We ran r2SCAN+U on CdCuMn2O6 in No. 12 and found that its energy of formation is -1.54 eV/atom. In the lab, Dy2O3 (Ia-3) shows a formation enthalpy of -1865.2 kJ/mol (cubic, 298 K). We ran PBE0 on Dy2O3 (dysprosium(III) oxide) in No. 206 and found that its energy of formation is -3.74 eV/atom. We ran r2SCAN on N2Zr5 in No. 166 and found that its energy of formation is -1.12 eV/atom. We ran r2SCAN+U on PtCrSbO6 in P42nm and found that its energy of formation is -1.57 eV/atom. When Ba3Sc2O5I2 in I4/mmm is calculated with HSE06+D3, the energy of formation is -3.11 eV/atom. We ran r2SCAN+rVV10 on O8RbSe2Y in No. 164 and found that its energy of formation is -1.71 eV/atom. When K2P2Pd in No. 63 is calculated with r2SCAN+rVV10, the energy of formation is -0.62 eV/atom. We ran r2SCAN+rVV10 on Ba5Bi2O2 in No. 46 and found that its energy of formation is -1.93 eV/atom. When In2MoO6 in No. 150 is calculated with r2SCANh, the energy of formation is -1.90 eV/atom. When CuSb2Y in No. 129 is calculated with r2SCAN+rVV10, the energy of formation is -0.72 eV/atom. When Ga3PtY in No. 107 is calculated with r2SCAN, the energy of formation is -0.83 eV/atom. We ran r2SCAN+rVV10 on Al8O14Si in No. 26 and found that its energy of formation is -3.21 eV/atom. When B4HfV in No. 191 is calculated with r2SCAN, the energy of formation is -0.89 eV/atom. We ran r2SCAN+rVV10 on Al2CaS2Se2 in No. 166 and found that its energy of formation is -1.46 eV/atom. When SrZn2Sb2 in P-3m1 is calculated with r2SCAN+rVV10, the energy of formation is -0.59 eV/atom. In experiments on Ga5Mg2 (I4/mmm), the formation enthalpy is -69.3 kJ/mol (referred to solid Mg and solid Ga). We ran r2SCAN on Ga5Mg2 in No. 139 and found that its energy of formation is -0.14 eV/atom. When Sr3CuZn2 in Pnma is calculated with r2SCAN, the energy of formation is -0.15 eV/atom. When CrSBr (chromium thiobromide) in No. 216 is calculated with r2SCAN, the energy of formation is -1.04 eV/atom. We ran r2SCAN on La5CO4 in Immm and found that its energy of formation is -2.52 eV/atom. We ran r2SCAN on Tl6WO12 in R-3 and found that its energy of formation is -1.11 eV/atom. Experiment gives Ca2N2Zn (I4/mmm) a formation enthalpy of -379 kJ/mol (298 K, calorimetry). We ran r2SCAN on Ca2N2Zn in No. 139 and found that its energy of formation is -0.87 eV/atom. In the lab, MnSe (cubic, Fm-3m) shows a formation enthalpy of -149 kJ/mol (298 K). We ran r2SCAN on MnSe in P63mc and found that its energy of formation is -0.94 eV/atom. We ran r2SCAN+U on FeO4Pt in No. 65 and found that its energy of formation is -1.05 eV/atom. When UHTe in P-6m2 is calculated with r2SCAN, the energy of formation is -0.96 eV/atom.